[r²SCAN+rVV10] orthorhombic Si2Te in Cmcm, #63: unit-cell edge length a = 3.977 Å, b-axis lattice constant = 20.37 Å, length of lattice vector c = 3.832 Å, density = 3.933 g/cm^3, mean NN distance = 2.418 Å
[r²SCAN] orthorhombic VMoPtNi in Pmmm, #47: unit-cell edge length a = 3.602 Å, b-axis lattice constant = 3.785 Å, length of lattice vector c = 3.955 Å, density = 12.34 g/cm^3, mean NN distance = 2.612 Å
[PBEsol] zircon-type GdVO4, ε_[110] = +0.5%, uniaxial: unit-cell edge length a = 7.194 Å, length of lattice vector c = 6.298 Å, density = 5.547 g/cm^3, mean NN distance = 1.814 Å, shortest O–neighbor distance in the first coordination shell = 1.711 Å, longest O–X distance (X = first-shell neighbor) = 1.711 Å; vs lab value: unstrained GdVO4 (I41/amd): a = 7.19, c = 6.33 Å (X-ray diffraction), density 5.47 g/cm³ (single crystal)
[r²SCAN] monoclinic ordered BaSn0.75Ge2.25 in Cm, #8, ε_[001] = -0.8%, uniaxial: unit-cell edge length a = 11.52 Å, b-axis lattice constant = 11.38 Å, length of lattice vector c = 8.535 Å, density = 6.092 g/cm^3, mean NN distance = 2.824 Å, shortest Ba–neighbor distance in the first coordination shell = 3.396 Å
[r²SCAN] orthorhombic MgTa2S4 in Imm2, #44, under an applied pressure of 4 GPa: unit-cell edge length a = 3.308 Å, b-axis lattice constant = 13.17 Å, length of lattice vector c = 5.671 Å, density = 6.916 g/cm^3, mean NN distance = 2.465 Å
[HSE06] ZnSiO3 ilmenite: unit-cell edge length a = 4.749 Å, length of lattice vector c = 13.83 Å, density = 5.218 g/cm^3, mean NN distance = 1.812 Å, shortest Zn–neighbor distance in the first coordination shell = 1.981 Å, longest Zn–X distance (X = first-shell neighbor) = 1.981 Å; vs lab value: a = 4.746, c = 13.757 Å (ilmenite), density 5.253 g/cm³ (ilmenite, X-ray density, powder X-ray diffraction)
[PBEsol] Cs2UI6 in Fm-3m: unit-cell edge length a = 11.74 Å, density = 5.188 g/cm^3, mean NN distance = 3.235 Å
[r²SCAN] Ba4Mg4AlGa3 in I4mm, -1.5% uniaxial strain along [110]: unit-cell edge length a = 6.791 Å, length of lattice vector c = 16.03 Å, density = 3.965 g/cm^3, mean NN distance = 3.095 Å, shortest Mg–neighbor distance in the first coordination shell = 2.852 Å, longest Mg–X distance (X = first-shell neighbor) = 2.917 Å
[r²SCAN] Sc2PdSb3 in P-4m2, -0.75% biaxial strain in the (001) plane: unit-cell edge length a = 3.895 Å, length of lattice vector c = 8.940 Å, density = 6.876 g/cm^3, mean NN distance = 2.909 Å, shortest Sb–neighbor distance in the first coordination shell = 2.754 Å, longest Sb–X distance (X = first-shell neighbor) = 3.408 Å
[r²SCAN+D3(BJ)] Hf3ZrSe8 in R-3m: unit-cell edge length a = 7.513 Å, length of lattice vector c = 19.01 Å, density = 6.744 g/cm^3, mean NN distance = 2.665 Å
[r²SCAN] WAs in Cmcm, +1.5% biaxial strain in the (001) plane: unit-cell edge length a = 3.314 Å, b-axis lattice constant = 9.148 Å, length of lattice vector c = 12.73 Å, density = 13.36 g/cm^3, mean NN distance = 2.571 Å, shortest As–neighbor distance in the first coordination shell = 2.550 Å
[PBEsol] Hg2PbBi5 in Cm, +0.8% biaxial strain in the (010) plane: unit-cell edge length a = 9.789 Å, b-axis lattice constant = 8.778 Å, length of lattice vector c = 6.962 Å, density = 11.71 g/cm^3, mean NN distance = 3.120 Å, shortest Hg–neighbor distance in the first coordination shell = 3.044 Å
[r²SCAN] rhombohedral Ru3PtAl4 in R-3m, #166, biaxially strained by -0.75% in the (0001) plane: unit-cell edge length a = 4.196 Å, length of lattice vector c = 20.85 Å, density = 9.498 g/cm^3, mean NN distance = 2.548 Å, shortest Ru–neighbor distance in the first coordination shell = 2.535 Å, longest Ru–X distance (X = first-shell neighbor) = 3.013 Å
[HSE06] BeTe in F-43m, -0.8% biaxial strain in the (111) plane: unit-cell edge length a = 5.606 Å, density = 5.152 g/cm^3, mean NN distance = 2.424 Å, shortest Be–neighbor distance in the first coordination shell = 2.424 Å, longest Be–X distance (X = first-shell neighbor) = 2.437 Å, strain perpendicular to the (111) plane = 0.310 %; vs lab value: unstrained BeTe (F-43m): density 5.09 g/cm³; unstrained BeTe (sphalerite, F-43m): a = 5.61 Å
[r²SCAN] orthorhombic Zr4C2NO in Cmmm, #65: unit-cell edge length a = 6.593 Å, b-axis lattice constant = 9.282 Å, length of lattice vector c = 3.284 Å, density = 6.922 g/cm^3, mean NN distance = 2.297 Å
[PBEsol] tetragonal UCu2Si2 in P4/nmm, #129: unit-cell edge length a = 3.995 Å, length of lattice vector c = 9.523 Å, density = 9.205 g/cm^3, mean NN distance = 2.457 Å, shortest U–neighbor distance in the first coordination shell = 3.028 Å, longest U–X distance (X = first-shell neighbor) = 3.113 Å
[r²SCAN] orthorhombic Rb2MnBr4 in Fmmm, #69, ε_[001] = -1%, uniaxial: unit-cell edge length a = 7.557 Å, b-axis lattice constant = 7.565 Å, length of lattice vector c = 16.82 Å, density = 3.768 g/cm^3, mean NN distance = 2.874 Å, shortest Br–neighbor distance in the first coordination shell = 2.659 Å
[r²SCAN+rVV10] rhombohedral Si9C7 in R3m, #160, under an applied pressure of 2 GPa: unit-cell edge length a = 2.810 Å, length of lattice vector c = 78.82 Å, density = 3.114 g/cm^3, mean NN distance = 1.873 Å, shortest Si–neighbor distance in the first coordination shell = 1.766 Å, longest Si–X distance (X = first-shell neighbor) = 2.977 Å
[HSE06] orthorhombic Fr3KBr4 in Cmmm, #65, ε_[010] = -3%, uniaxial: unit-cell edge length a = 10.40 Å, b-axis lattice constant = 14.17 Å, length of lattice vector c = 5.182 Å, density = 4.468 g/cm^3, mean NN distance = 3.502 Å, shortest K–neighbor distance in the first coordination shell = 3.375 Å
[HSE06+D3] triclinic CH3N3O2S in P-1, #2, ε_[001] = +3%, uniaxial: unit-cell edge length a = 5.715 Å, b-axis lattice constant = 5.854 Å, length of lattice vector c = 7.901 Å, density = 1.747 g/cm^3, mean NN distance = 1.210 Å, shortest C–neighbor distance in the first coordination shell = 1.088 Å; vs lab value: CH3N3O2S (P-1): a = 5.624, b = 5.95, c = 7.633 Å (single crystal, 120 K, single-crystal X-ray diffraction, on the paper's own axes)
[HSE06] monoclinic ordered Mg0.25Zn0.75Se in Cm, #8, Cm ordering, 42% unlike pairs: unit-cell edge length a = 4.071 Å, b-axis lattice constant = 7.061 Å, length of lattice vector c = 7.815 Å, density = 4.644 g/cm^3, mean NN distance = 2.480 Å
[r²SCAN] orthorhombic Ag2PdO2 in Immm, #71, biaxially strained by +2% in the (010) plane: unit-cell edge length a = 3.074 Å, b-axis lattice constant = 4.489 Å, length of lattice vector c = 10.13 Å, density = 8.409 g/cm^3, mean NN distance = 2.133 Å, shortest Ag–neighbor distance in the first coordination shell = 2.246 Å; vs lab value: Ag2PdO2 (Immm): a = 3.008 Å (X-ray powder diffraction, on the paper's own axes)
[HSE06] triclinic ordered Rb0.5K0.5HSO3 in P1, #1: unit-cell edge length a = 5.011 Å, b-axis lattice constant = 5.858 Å, length of lattice vector c = 6.707 Å, density = 2.643 g/cm^3, mean NN distance = 1.546 Å, shortest S–neighbor distance in the first coordination shell = 1.479 Å
[r²SCAN] orthorhombic Ca7In3O2 in Cmmm, #65, under an applied pressure of 0.5 GPa: unit-cell edge length a = 4.800 Å, b-axis lattice constant = 23.84 Å, length of lattice vector c = 4.922 Å, density = 3.873 g/cm^3, mean NN distance = 2.603 Å, shortest O–neighbor distance in the first coordination shell = 2.335 Å
[PBEsol] tetragonal Sc4CoAg3 in P4/mmm, #123, ε_[001] = +1.2%, uniaxial: unit-cell edge length a = 3.204 Å, length of lattice vector c = 14.14 Å, density = 6.432 g/cm^3, mean NN distance = 2.845 Å, shortest Co–neighbor distance in the first coordination shell = 2.713 Å, longest Co–X distance (X = first-shell neighbor) = 2.713 Å
[PBEsol] monoclinic Co4Ni3Cu in P2/m, #10, ε_[010] = +1%, uniaxial: unit-cell edge length a = 4.274 Å, b-axis lattice constant = 2.464 Å, length of lattice vector c = 8.132 Å, density = 9.365 g/cm^3, mean NN distance = 2.435 Å, shortest Ni–neighbor distance in the first coordination shell = 2.424 Å
[r²SCAN] Sc5Ge3 in P63/mcm, -3% biaxial strain in the (0001) plane: unit-cell edge length a = 7.698 Å, length of lattice vector c = 5.995 Å, density = 4.779 g/cm^3, mean NN distance = 2.696 Å, shortest Ge–neighbor distance in the first coordination shell = 2.662 Å, longest Ge–X distance (X = first-shell neighbor) = 3.395 Å; vs lab value: unstrained Sc5Ge3 (hexagonal, P63/mcm): a = 7.94, c = 5.88 Å
[HSE06] monoclinic Sr3MoO6 in C2/m, #12: unit-cell edge length a = 10.07 Å, b-axis lattice constant = 5.894 Å, length of lattice vector c = 5.966 Å, density = 5.109 g/cm^3, mean NN distance = 2.086 Å, ∠(a, c) of the conventional cell = 123.4 deg
[r²SCAN] triclinic ordered Sn1.5Si0.5C in P1, #1, under an applied pressure of 5 GPa: unit-cell edge length a = 3.685 Å, b-axis lattice constant = 5.485 Å, length of lattice vector c = 6.347 Å, density = 6.131 g/cm^3, mean NN distance = 1.939 Å, average distance from the Sn site to the atoms in its nearest-neighbour shell = 2.251 Å
[PBEsol] tetragonal Fe2CoNi9 in P4/mmm, #123: unit-cell edge length a = 3.476 Å, length of lattice vector c = 10.45 Å, density = 9.198 g/cm^3, mean NN distance = 2.455 Å
[HSE06+D3] CH3N3O2Se in P-1, -0.8% biaxial strain in the (010) plane: unit-cell edge length a = 5.762 Å, b-axis lattice constant = 6.083 Å, length of lattice vector c = 7.779 Å, density = 2.328 g/cm^3, mean NN distance = 1.267 Å, shortest C–neighbor distance in the first coordination shell = 1.088 Å
[HSE06] orthorhombic Pb2MgSe3 in Immm, #71, biaxially strained by +1% in the (001) plane: unit-cell edge length a = 4.185 Å, b-axis lattice constant = 6.099 Å, length of lattice vector c = 12.62 Å, density = 6.967 g/cm^3, mean NN distance = 2.875 Å, shortest Se–neighbor distance in the first coordination shell = 2.775 Å